Computed values

Task: estimate the HSE06 hybrid DFT result for Mg2Cd3S2Te3 (Imm2).
Answer: computed smallest valence-to-conduction band gap at the same k-point 1.717 eV and orientationally averaged effective hole mass (harmonic average) 0.503 m_e

Q: What does r2SCAN meta-GGA give for PbTe (P63/mmc) (+2.4% biaxial strain in the (11-20) plane)?
A: The lattice parameter along the a axis is 4.599 angstrom, the c is 8.119 angstrom, the ρ is 7.661 g/cm3, the average distance from each atom to its closest neighbor is 3.312 angstrom, the shortest Pb–neighbor distance in the first coordination shell is 3.312 angstrom and the longest Pb–neighbour distance in the first coordination sphere is 3.330 angstrom.
In experiments on unstrained PbTe (cubic, Fm-3m), the density is 8.164 g/cm³ (298 K).

Q: What does PBEsol+D3 give for orthorhombic Hg3CdTe4 (Amm2) (+5.4% shear strain between [001] and [100]) (remark: without LO-TO splitting)?
A: The top zone-centre optical mode is 165 cm⁻¹.

Task: estimate the vdW-DF result for Cu2CaSnSSe3 (Cm) (remark: doubtful: it includes the strain energy of another functional's geometry).
Answer: enthalpy of formation -0.7 eV/atom

Task: estimate the GGA-PBEsol result for tetragonal In2BP3 (I-4m2).
Answer: volume 20 Å^3/atom

Task: estimate the r2SCAN meta-GGA result for monoclinic AlInSc2N4 (Pm) (+2% uniaxial strain along [010], other dimensions held).
Answer: average distance from each atom to its closest neighbor 2.013 angstrom, shortest N–neighbor distance in the first coordination shell 1.890 angstrom and longest N–neighbour distance in the first coordination sphere 2.222 angstrom

Task: estimate the WC result for monoclinic sodium antimony disulfide (NaSbS2) (Pm) (remark: doubtful: the gap is so narrow that the bands may be crossed or inverted).
Answer: computed smallest valence-to-conduction band gap at the same k-point 0.104 eV
In experiments on NaSbS2 (alloy, Fm-3m), the smallest direct gap is 2.0 eV (film, optical absorption).

Q: What does PET-OMat-S (machine-learned potential) give for Y4GePTe2 (P2/m)?
A: The bulk modulus K is 65 GPa.

Q: What does DFT-LDA give for orthorhombic InKO2 (Pna21)?
A: The volume is 16 Å^3/atom.

Q: What does GGA-PBEsol give for tetragonal LiNa3O2 (P-4m2)?
A: The lowest optical phonon frequency at Γ (imaginary shown as negative) is -61.83 cm⁻¹, the average high-frequency dielectric constant is 3.141, the polarization-averaged long-wavelength refractive index is 1.772 and the optical anisotropy Δn (ne − no) is 0.001.

Q: What does rVV10 give for monoclinic Bi3SbS3Te3 (Pm) (-1.6% uniaxial strain along [010]) (remark: without LO-TO splitting)?
A: The top zone-centre optical mode is 220 cm⁻¹.

Q: What does TPSS give for 4H-Ag (P63/mmc) (+2% biaxial strain in the (0001) plane, other dimensions held)?
A: The density of states within about 0.2 eV of the Fermi energy is 0.282 states/eV per atom and the average Fermi velocity is 13.47 10⁵ m/s.